MS1 gives ZrCu<sub>2</sub>Cs<sub>2</sub>Te<sub>4</sub> in C222 a conduction-band effective mass of 0.59 m_0.

rVV10 predicts that C<sub>18</sub>H<sub>10</sub>Cl<sub>2</sub>O<sub>2</sub>S<sub>2</sub> in P-1 (under uniaxial strain of +0.75% in the [100] direction) has a V/N of 11 A^3/atom. As measured, unstrained C18H10Cl2O2S2 (P-1) has a volume of 11.20 Å³/atom (130 K, diffraction).

DFT-r2SCAN gives C8H7ClO2Ru in P-1 (+3% biaxial strain in the (001) plane, other dimensions held) a conduction-band effective mass of 2.94 m_0.

DFT-HSE06 gives Cr<sub>7</sub>S<sub>8</sub> in C2/m (fixed Cr<sub>7</sub>Se<sub>8</sub> cell) a largest single-site spin moment (m<sub>max</sub>) of 3.702 Bohr magnetons.